First-principles data

Sr2FeTaO6 (strontium iron tantalum oxide) (P4/mmm, No. 123), biaxially strained by +1% in the (001) plane; DFT (r2SCAN); magnetic moment 0.47 μB/atom
BaCoO2 (P4/nmm); DFT (PBEsol) (remark: not the ground state); magnetic moment 0.67 μB/atom
VSn2PtSe8 (vanadium tin platinum selenide) (P3m1, No. 156), +0.8% uniaxial strain parallel to [0001]; rVV10; magnetic moment 0.10 μB/atom
Co8NiAg intermetallic (P3m1, No. 156), biaxially strained by +2% in the (11-20) plane; DFT (r2SCAN); magnetic moment 1.49 μB/atom
MgCrRh4Ga2 intermetallic (P4/mmm, No. 123); DFT (PBEsol); magnetic moment 0.00 μB/atom
NiTiO3 (R32), R32 order with 88% unlike pairs; DFT (r2SCAN) (remark: not the ground state); magnetic moment 0.40 μB/atom [experiment: NiTiO3 (R-3): saturation moment per atom 0.446 μB (in a saturating field, 1.5 K, pulsed-field magnetisation)]
MgDy2S3 (magnesium dysprosium sulfide) (P-3m1, No. 164); PBEsol+U; magnetic moment 1.67 μB/atom
M'-type gadolinium tantalate; PBEsol+U; magnetic moment 1.17 μB/atom [experiment: GdTaO4 (C2/c): saturation moment per atom 1.147 μB (powder, saturating magnetisation at 2 K and 9 T)]
Ag4Co (Ibam), +1.5% uniaxial strain along [100]; r²SCAN+SOC; magnetic moment 0.37 μB/atom
Rb3CrO8 (rubidium chromium oxide) (I-42m, No. 121), same cell size and shape as K3CrO8; DFT (r2SCAN); magnetic moment 0.08 μB/atom
OsReO6, sheet, +1.6% biaxial strain in its plane; DFT (PBEsol); magnetic moment 0.13 μB/atom
Fe4CoNi15 intermetallic (P4/mmm, No. 123), at 12 gigapascals; DFT (PBEsol); magnetic moment 1.11 μB/atom
nickel (Ni) (Pm-3n, No. 223); PBEsol+SOC; magnetic moment 0.58 μB/atom [experiment: Ni (Fm-3m): saturation moment per atom 0.606 μB (extrapolated to 0 K)]
CoNi4Al5 intermetallic (P3m1, No. 156), biaxially strained by -2.4% in the (0001) plane; DFT (r2SCAN); magnetic moment 0.20 μB/atom
PdRu7Ge4 (palladium ruthenium germanide) (P-3m1, No. 164); HISS; magnetic moment 0.23 μB/atom
Sr2RuAlO6 (Fm-3m), +1% biaxial strain in the (001) plane; DFT (r2SCAN) (remark: not the ground state); magnetic moment 0.30 μB/atom
CaVI4 (calcium vanadium iodide) (P2/m, No. 10); DSH; magnetic moment 0.50 μB/atom
TiMnFe4 intermetallic (F-43m, No. 216), applied [001]–[110] shear of +3.38%; MS0 (remark: doubtful); magnetic moment 1.70 μB/atom
TiCoPtZn intermetallic (F-43m, No. 216), same cell size and shape as TiCoNiZn; DFT (LDA); magnetic moment 0.00 μB/atom
BaMnAs2 (barium manganese arsenide) (I4/mmm, No. 139), at 1.5 gigapascals; r²SCANh; magnetic moment 0.00 μB/atom
In3Na2TiO6 (indium sodium titanium oxide) (C2/m, No. 12); DFT (PBEsol); magnetic moment 0.09 μB/atom
Ni2CuGa intermetallic (P4/mmm, No. 123), same cell size and shape as Ni2CuSn; DFT (LDA); magnetic moment 0.00 μB/atom
Co4Cu5Ni (P2/m); DFT (LDA); magnetic moment 0.69 μB/atom
MnCrB8 (manganese chromium boride) (P2/m, No. 10); DFT (LDA); magnetic moment 0.04 μB/atom